Formula; Space group; Case; Theory; Remark; Result; measured
monoclinic K3LiIrO4; #15; neutral vacancy on the K sublattice (VK) (4-fold site), supercell size: 36 atoms, reference: pure elements; r2SCAN+D3(BJ)-ATM; -; defect formation energy 2.8 eV; -
orthorhombic Cd3Zn5Se8; #25; neutral Zn-on-Cd antisite (ZnCd) (site 2 of 3), supercell size: 32 atoms, reference: pure elements; SG4; doubtful: it includes the strain energy of another functional's geometry; defect formation energy -0.1 eV; -
monoclinic Ag2PbBr4; #12; -; HSE; -; computed band gap 3.4 eV; -
VPt3; Pm-3m; Sn substituting for Pt, 1 in 24; r²SCAN; -; "lattice constant a 3.916 Å; mean distance from the doped site to its 12 nearest neighbours 2.805 Å; change in volume per atom 1.316 %"; -
trigonal TaPtS2Se2; #156; neutral vacancy on the Se sublattice (VSe) (next to 3 Pt), supercell size: 24 atoms, reference: pure elements; MACE-MPA-0 (machine-learned potential); doubtful: it includes the strain energy of another functional's geometry; defect formation energy 1.8 eV; -
C11b Cr2Al; I4/mmm; Cd substituting for Al, 1 in 9; rev-vdW-DF2; doubtful: it includes the strain energy of another functional's geometry; substitution energy 2.0 eV; -
tetragonal Rh2Pt(001) surface; #139; t_film = 11.5 Å; r2SCAN+SOC; -; density of states within about 0.2 eV of the Fermi level 1.648 states/eV per atom; -
trigonal platinum monoboride(11-20) surface; #164; t_film = 9.2 Å; LDA; -; work function 5.4 eV; -
orthorhombic Sc2InN3(001) surface; #59; t_film = 9.6 Å; HSE; -; ionization potential 4.8 eV; -
H3OBr; -; neutral vacancy on the Br sublattice (VBr) in a sheet, supercell size: 35 atoms, reference: pure elements; LDA; doubtful: it includes the strain energy of another functional's geometry; defect formation energy 4.3 eV; -
MgTiTa; P4/nmm; Mo substituting for Ta, 1 in 8; r²SCAN; -; density of states within about 0.4 eV of the Fermi level 0.886 states/eV per atom; -
zircon-type LuVO4; #141; Sb on the Lu site, 1 in 6; DD-r2SCANH; -; "computed widest gap near the Fermi level 3.995 eV; computed gap between filled and empty levels 3.995 eV"; undoped LuVO4 (I41/amd): band gap 3.76 eV (optical absorption)
orthorhombic WMoSSe3; #26; 2D sheet, layer number N = 1; HSE06+D3; -; "mean distance to the nearest neighbour 2.447 Å; height between the outermost atoms 3.367 Å; lattice constant a 3.237 Å; lattice constant b 5.600 Å"; -
YScPd2; -; (110)-oriented film, thickness ≈ 7 Å, Pt substituted for the outermost Pd; GGA-PBEsol; -; density of states within about 0.2 eV of the Fermi level 0.662 states/eV per atom; -
tetragonal Hf5ZrCo4; #123; Mn on the Co site (MnCo) (14-fold site), 1-in-16 replacement; r²SCAN; doubtful; net spin moment of the cell 13.7 μB; -
cubic Cs2TlMnCl6; #225; -; r²SCAN; -; "lattice constant a 10.69 Å; density 4.008 g/cm³; mean distance to the nearest neighbour 2.745 Å; shortest distance between two atoms 2.421 Å"; -